Simulation summary

- ordered Ta₀.₅Nb₀.₅P (#44): PET-MAD-S 1.6 (machine-learned potential) bulk modulus 174 GPa
- TeSe3 (P4/mmm): PET-OMAD-S (machine-learned potential) (remark: without LO-TO splitting) maximum zone-center phonon frequency (no LO-TO splitting) 146 cm⁻¹
- W2MoO9 (Cmmm), -2.4% uniaxial strain along [010]: DFT (PBEsol) (remark: doubtful: the gap is so narrow that the bands may be inverted) electron effective mass m* 0.22 m_0
- pre-perovskite lead titanate: DFT (PBEsol) theoretical minimum direct band gap 2.326 eV
- Sr₃HfTi₂O₉ (#123), under biaxial strain of +1% in the (100) plane: DFT (PBEsol) mean atomic volume 12.7 Å3/atom
- ZnHgAsBr (R3m): DFT (r2SCAN) mean atomic volume 27.5 Å3/atom
- ScBAs₂ (#8), under biaxial strain of -3% in the (001) plane: DFT (PBE) a-axis lattice constant 14.95 Å, cell parameter along the b axis 3.343 Å, cell length c 8.438 Å, theoretical density 5.061 g/cm3, mean nearest-neighbour distance 2.220 Å, minimum first-shell coordination distance d_min of Sc 2.496 Å
- Mg₁₀GeBi (#5), under biaxial strain of +0.8% in the (001) plane: MACE-MPA-0 (machine-learned potential) mean atomic volume 23.0 Å3/atom
- Cd₃STe₂ (#8), under biaxial strain of +2.4% in the (001) plane: DFT (r2SCAN) a-axis lattice constant 19.89 Å, cell parameter along the b axis 4.590 Å, cell length c 8.814 Å, theoretical density 5.306 g/cm3, mean nearest-neighbour distance 2.688 Å, minimum first-shell coordination distance d_min of S 2.569 Å
- CdMnSe₂ (#8), +2.25% strain along [001], no Poisson relaxation: DFT (LDA) maximum local spin moment 4.004 Bohr magnetons
- AgTe₃ (#229), +1.5% uniaxial deformation along [111]: DFT (LDA) mean atomic volume 26.9 Å3/atom [lab value: unstrained AgTe3 (R3m): volume = 28.44 Å³/atom (diffraction)]
- Mg3Cu3Bi4 (P-43m): DFT (LDA) mean atomic volume 25.8 Å3/atom
- ordered Ge₁.₅Si₁.₅N₄ (#6): HSE06@PBE theoretical energy gap 4.66 eV
- WSiC₂ (#156): DFT (PBEsol) min. optical phonon freq. at Γ (imag. as negative) 146.7 cm⁻¹
- Ba₂SnTiO₆ (#123), (001)-plane biaxial strain: +1.6%, cell clamped out of plane: PET-OMAD-S (machine-learned potential) ΔE vs. the undeformed cell 7.693 meV/atom, average in-plane stress (σxx + σyy)/2 (tensile > 0) 5.561 GPa
- LiCrSnO₄ (#74): PBE+U maximum local spin moment 2.970 Bohr magnetons
- ZrAgSi₂ (#129), shear strain of +5.4% between the [110] and [001] directions: TPSS D(E) averaged from about 0.2 eV below to about 0.2 eV above EF 0.400 states/eV per atom
- ZrGeSi₂O₈ (#156): MACE-MPA-0 (machine-learned potential) min. optical phonon freq. at Γ (imag. as negative) -126.5 cm⁻¹
- ZnO (F-43m): HSE06+D3(BJ) theoretical minimum direct band gap 2.361 eV [lab value: band gap = 3.27 eV (zinc blende)]
- La₅Pb₃ (#193): DFT (r2SCAN) mean atomic volume 35.5 Å3/atom
- B1 rubidium bromide: GW (G0W0 from PBE) theoretical minimum direct band gap 6.750 eV [lab value: band gap = 7.4 eV (rocksalt)]
- ordered Hf₀.₂₅Zr₀.₇₅O₂ (#115), under biaxial strain of +0.5% in the (001) plane: DFT (PBEsol) lattice strain perpendicular to the (001) planes -0.203 %
- BaSrZr₂O₆ (#42): MS2 (remark: doubtful: the cells may differ in a second way, such as a distortion that only some of them made, so their differences needn't come from the stated change) theoretical energy gap 3.87 eV
- ordered Hf₀.₇₅Zr₀.₂₅Se₂ (#111): HSE06@PBE theoretical energy gap 1.23 eV